Simulation summary

Calculations on CsBe2I5 (space group C2) with r²SCAN yield an a-axis lattice constant of 12.17 Å, a unit cell dimension b of 6.202 Å, a length of lattice vector c of 8.348 Å, a D_calc of 4.188 g/cm^3, an average nearest-neighbor distance of 2.595 Å and a ∠(a, c) of the conventional cell of 98.56 degrees. With PBEsol, we obtain for Co3Cu3Sn2 (space group Pm) an a-axis lattice constant of 4.374 Å, a unit cell dimension b of 4.237 Å, a length of lattice vector c of 5.542 Å, a D_calc of 9.779 g/cm^3, an average nearest-neighbor distance of 2.525 Å and a ∠(a, c) of the conventional cell of 90.05 degrees. With r²SCAN, we obtain for BC3Nb3 (space group Imm2) a mean atomic volume of 10.6 Å³ per atom. Calculations on HgIrS4 (space group P2/m) with r²SCAN yield a Debye temperature from elastic constants of 232.8 K. Calculations on Ir2RhTe8 (space group P-1) with PET-OMAD-S (machine-learned potential) yield a G_Hill of 47.53 GPa, a VRH Young's modulus of 117.9 GPa, a Poisson's ratio (Hill) of 0.241, a polycrystalline longitudinal sound velocity of 3.837 km s⁻¹, an isotropic aggregate V_S of 2.243 km s⁻¹ and a Debye temperature from elastic constants of 256.4 K. Calculations on CuNbO3 (space group P21/c) (+2% biaxial strain in the (001) plane) with HSE06 yield an energy at which optical absorption first reaches 10 per micrometre of 2.317 eV, a reflectivity at 589 nm of 28.91 %, an index of refraction at 589 nm of 3.324, an extinction coefficient at 589 nm of 0.083, an index of refraction at 193 nm of 2.602 and an extinction coefficient at 193 nm of 1.266. With HSE06, we obtain for CCrN2Nb2 (space group I4/mmm) a mean atomic volume of 10.4 Å³ per atom. Calculations on C6N4 (tetracyanoethylene) (space group P2_1/c) (at p = 6 GPa) with HSE06+D3 yield an a-axis lattice constant of 6.418 Å, a unit cell dimension b of 5.643 Å, a length of lattice vector c of 8.769 Å, a D_calc of 1.775 g/cm^3, an average nearest-neighbor distance of 1.189 Å and a minimum first-shell distance around N of 1.149 Å. Experiment gives C6N4 (P21/c) b = 6.21 Å (295 K, X-ray diffraction, on the paper's own axes). With rVV10, we obtain for C34H22S4 (space group C2/m) (at p = 0.5 GPa) a calculated minimum direct band gap of 0.840 eV. With HSE06, we obtain for CsGeS5Ta (space group P-1) (+3.6% (001) biaxial strain) a calculated minimum direct band gap of 2.096 eV. Calculations on CInNi2Ru (space group P4/mmm) with HSE06 yield a lowest Γ-point phonon frequency excluding acoustic modes (imaginary reported as negative) of 126.5 cm^-1. Calculations on AgIO2Sr2 (space group R-3m) with HSE06 yield an electron effective mass m* of 0.54 m0. Calculations on YMnC2 (space group Cmcm) (spins parallel) with r²SCAN yield a DOS near E_F (about ±0.4 eV) of 0.239 states/eV per atom, a spin polarization near the Fermi level of -25.03 % and a largest atomic spin magnetic moment of 1.947 μB. Calculations on C5H8NO3PS (space group P2_1/c) with LDA (remark: doubtful) yield an electron effective mass m* of 8.22 m0. Calculations on YSO (space group Cm) with SCAN+rVV10 (remark: doubtful: it includes the strain energy of another functional's geometry) yield a formation energy of -2.64 eV atom⁻¹. With optB86b-vdW, we obtain for ZrS3 (zirconium trisulfide) (space group Cmcm) (at p = 4.5 GPa) a mean atomic volume of 19.4 Å³ per atom.